Computed values

Within HSE06 hybrid DFT, CrAg2 (I4/mmm) is found to have a magnetic moment per atom of 0.00 μB per atom.
Within SOGGA11, VTa4B6 (Cmmm) is found to have an E_f of -0.72 eV per atom.
ZnPd2CoSc4 (R-3m) was studied in HISS+SOC (remark: doubtful: the cells may be in different spin or electronic states, so their differences needn't come from the stated change), where its V/N equals 17.7 Å^3/atom.
Ga3BP4 (I-42m) (at 12 GPa) was studied in GGA-PBEsol, where its directionally averaged hole effective mass (harmonic mean) equals 0.260 m_e.
Ba4O3 (R-3m) (at p = 4 GPa) was studied in r2SCAN meta-GGA, where its lattice constant a equals 3.847 Å, its unit-cell parameter c equals 39.62 Å, its D_calc equals 5.858 g/cc and its mean distance to the closest neighbouring atom equals 2.637 Å.
CuZrP2 (P4/nmm) (at 3 GPa) was studied in r²SCAN+D3(BJ)-ATM, where its V/N equals 14.6 Å^3/atom.
Within SOGGA, AlRe8Ti3 (P3m1) (biaxial ε∥ = -3%, (0001) plane) (remark: doubtful: the average over energy may be far from the value at the Fermi level itself, and can even change the other way) is found to have an electronic density of states near the Fermi level (within about 0.4 eV) of 0.785 states/eV per atom.
Within rVV10, C6H18SSi2 (C2/c) (at p = 8 GPa) (remark: doubtful) is found to have a directionally averaged hole effective mass (harmonic mean) of 2.796 m_e.
cyclohexasulfur (elemental sulfur) was studied in HSE06+D3, where its V/N equals 26.0 Å^3/atom. As measured, S (R-3) has a volume of 24.10 Å³/atom (diffraction).
Cs2Sr2PAs (P4mm) (-1.5% biaxial strain in the (001) plane) was studied in r2SCAN meta-GGA, where its V/N equals 39.6 Å^3/atom.
TaPtF6 (C2/m) (biaxial ε∥ = -3.6%, (100) plane) was studied in DFT-LDA, where its V/N equals 13.4 Å^3/atom.
WNa4O5 (I4) was studied in revTPSS (remark: doubtful: it includes the strain energy of another functional's geometry), where its E_f equals -1.90 eV per atom.
Mn2Al7 (C2/m) was studied in PET-OMat-S (machine-learned potential), where its Voigt–Reuss–Hill shear modulus equals 58.96 GPa, its VRH Young's modulus equals 150.1 GPa, its Voigt-Reuss-Hill Poisson ratio ν_VRH equals 0.273, its longitudinal wave velocity of the polycrystalline aggregate equals 7.022 km/s, its aggregate shear-wave velocity VS equals 3.923 km/s and its Debye temperature derived from elastic moduli equals 534.6 K.
Within GGA-PBEsol, AlCdRh4Sc2 (P4/mmm) (using the Sc2Rh4TlAl cell parameters) is found to have an electronic density of states near the Fermi level (within about 0.2 eV) of 0.332 states/eV per atom, a Voigt–Reuss–Hill shear modulus of 73.53 GPa, a VRH Young's modulus of 190.8 GPa, a C11 of 257.5 GPa, a C12 of 97.65 GPa and a C13 of 116.5 GPa.
ordered ZnS0.25Se0.25Te0.5 (C2/m) was studied in SevenNet-0 (machine-learned potential), where its V/N equals 21.1 Å^3/atom.
Within r2SCAN meta-GGA, Ba2Zn7Ga (P-4m2) is found to have a calculated E_gap of 0.00 eV.
GaNiPtRh (F-43m) (biaxial ε∥ = +2.25%, (110) plane) was studied in PET-OMat-S (machine-learned potential), where its strain energy equals 11.95 meV/atom and its average in-plane stress (tensile positive) equals 5.871 GPa.
Within AK13, MnRbFrF5 (Pmmm) is found to have a directionally averaged hole effective mass (harmonic mean) of 2.996 m_e and a maximum site-projected spin moment of 3.792 μ_B.
Within vdW-DF2, InPdCaGe (R3m) is found to have an electronic density of states near the Fermi level (within about 0.2 eV) of 0.486 states/eV per atom and an avg. Fermi velocity vF of 5.729 10⁵ m/s.
Within DFT-LDA, AlCoNiCu (Pmmm) (remark: doubtful: it relaxed to a cell whose proportions differ from the given one's by over 8%) is found to have an electronic density of states near the Fermi level (within about 0.2 eV) of 0.583 states/eV per atom, an avg. Fermi velocity vF of 2.535 10⁵ m/s and a maximum site-projected spin moment of 0.000 μ_B.
Within TM, Ni7Mo (Fm-3m) (remark: doubtful) is found to have an E_f of 0.05 eV per atom.
Within PET-MAD-S 1.6 (machine-learned potential), In5GaN5As (Cm) (+2% biaxial strain in the (001) plane) is found to have a strain energy of 7.224 meV/atom and an average in-plane stress (tensile positive) of 3.425 GPa.
In4BNP4 (R3m) (-3.6% [0001] uniaxial strain) was studied in r2SCAN meta-GGA, where its strain averaged over the two transverse directions equals 1.075 %.
vanadium metal (Im-3m) (biaxially strained by +2% in the (111) plane, cell otherwise fixed) was studied in r2SCAN meta-GGA, where its electronic density of states near the Fermi level (within about 0.2 eV) equals 1.763 states/eV per atom, its avg. Fermi velocity vF equals 3.934 10⁵ m/s, its strain energy equals 12.86 meV/atom and its average in-plane stress (tensile positive) equals 7.430 GPa.
Within r2SCAN meta-GGA, Hf2N2O (C2/m) (-2% biaxial strain in the (001) plane) is found to have a lattice constant a of 13.32 Å, a lattice parameter b of 3.174 Å, a unit-cell parameter c of 8.227 Å, a D_calc of 11.65 g/cc, a mean distance to the closest neighbouring atom of 2.099 Å and a minimum first-shell distance around Hf of 2.034 Å.
Within WC, LaPd6Pb (P4/mmm) is found to have an electronic density of states near the Fermi level (within about 0.2 eV) of 0.264 states/eV per atom.
CdY2S4 (Fd-3m) (using the Sc2CdS4 cell parameters) was studied in GGA-PBEsol, where its CBM effective mass equals 0.22 m_e.
Within DFT-LDA, Mg2SnO4 (C2/m) (+1.5% uniaxial strain along [100], other dimensions held) is found to have a directionally averaged hole effective mass (harmonic mean) of 2.198 m_e.
Within r2SCAN meta-GGA, HgCuAgGeS4 (I-4) is found to have a V/N of 21.4 Å^3/atom.
HgCd5Se3Te3 (Pm) was studied in GGA-PBEsol, where its E_f equals -0.41 eV per atom.
Within GGA-PBEsol, Ni3IrTi3Si5 (R3m) (biaxial ε∥ = -1%, (0001) plane) is found to have an electronic density of states near the Fermi level (within about 0.4 eV) of 0.482 states/eV per atom, a strain energy of 2.627 meV/atom and an average in-plane stress (tensile positive) of -2.703 GPa.
Sr2VNbO6 (C2/m) (spins ferromagnetic) was studied in GGA-PBEsol, where its electronic density of states near the Fermi level (within about 0.4 eV) equals 0.346 states/eV per atom.